Computed values

Within AM05, Na2CdGe2Se6 (No. 9) is found to have a volume of 28 Å³ per atom. When it is measured, the volume is 27.11 Å³/atom (296 K, diffraction). hexagonal close-packed thulium was studied in revTPSS, where its volume equals 29 Å³ per atom. Experiment gives it a volume of 30.10 Å³/atom (diffraction).